Ca₂Pt₂Ge (Fdd2) by r²SCAN → electronic density of states near the Fermi level (within about 0.2 eV) 0.365 states/eV per atom
Sr₂Bi₂O₅ (Pnma) by r²SCAN → unit cell dimension a 14.38 Å, unit-cell parameter b 6.199 Å, c lattice constant 7.677 Å, crystal density 6.536 g/cc, average nearest-neighbor distance 2.170 Å, mean separation ⟨d⟩ between strontium and its 6 closest neighbors 2.570 Å [measured: a = 14.307 Å (powder XRD, on the paper's own axes); Sr2Bi2O5 (phase not stated): density 6.628 g/cm³ (from XRD lattice parameters)]
MoFe2Al (Fm-3m), (110) surface, 6.1 Å film by r²SCAN (remark: not the ground state; doubtful) → calculated E_gap 0.00 eV
CuBiO₃(001) surface (P2₁/c), 8.4 Å thin film by HISS → calculated minimum direct band gap 2.687 eV